First-principles data

Crystal, Space group, Case, Functional, Remark, Result, observed
hexagonal TaWCo6, P-6m2, -3% [0001] uniaxial strain, DFT (LDA), -, D(E) averaged from about 0.2 eV below to about 0.2 eV above EF 0.916 states/eV per atom, -
rhombohedral In2Ga2AlN5, R-3m, -, MACE-MPA-0 (machine-learned potential), -, V/N 10.7 A^3/atom, -
ordered Sb2S1.5Te1.5, -, "2D form, +1% in-plane biaxial strain", PBE+D3(BJ), doubtful, electron affinity χ 5.10 eV, -
Cs4NaLiSb2Cl12, I4/mmm, -1% uniaxial strain along [001], DFT-PBEsol, -, V/N 29.7 A^3/atom, -
NaLiNb2O6, R3, -, DFT-PBEsol, -, length of lattice vector a 5.330 angstrom; c-axis length 13.80 angstrom; crystal density 4.574 g/cm^3; mean nearest-neighbor separation 1.955 angstrom, -
tetragonal ordered Hf0.5Ti0.5O2, P-4m2, -, DFT-r2SCAN, -, enthalpy of formation -3.50 eV/atom, "HfTiO4 (orthorhombic alpha-PbO2 type, disordered, Pbcn): formation enthalpy = -2034 kJ/mol, or -3.513 eV/atom (powder, 298 K, oxide-melt solution calorimetry with tabulated oxide enthalpies)"
Ge6SSe2Te3, C2, -, optB88-vdW, doubtful: the gap is so narrow that the bands may be inverted, average electron effective mass 0.14 m0, -
orthorhombic SnGe2SiO8, Cmm2, -, revPBE, doubtful: it includes the strain energy of another functional's geometry, enthalpy of formation -1.61 eV/atom, -